Simulation summary

| Formula | Symmetry | Method | Result | experiment |
|---|---|---|---|---|
| tetragonal CoSb2O6 | P42/mnm | r2SCAN+U | magnetic moment 0.00 μB per atom | - |
| Cd2SiO4 | Fddd | DFT-r2SCAN | gap slope with pressure 28.1 meV/GPa; computed gap slope with log volume -3.46 eV; computed least direct gap slope with log volume -3.64 eV; hydrostatic bulk modulus 123 GPa | bulk modulus = 119.5 GPa (by diffraction, on a single crystal) |
| Zr2Ir4Zn3 | C2/m | DFT-r2SCAN | nearest neighbours (Zn–Zn) 2.49 Å; nearest neighbours (Ir–Ir) 2.63 Å; nearest neighbours (Ir–Zn) 2.69 Å; nearest neighbours (Zr–Ir) 2.71 Å | - |
| Sr2AgN | R3m | r2SCAN+rVV10 | mean Bader basin volume (Sr) 19.8 Å³; mean Bader basin volume (Ag) 36.7 Å³; mean Bader basin volume (N) 21.2 Å³ | - |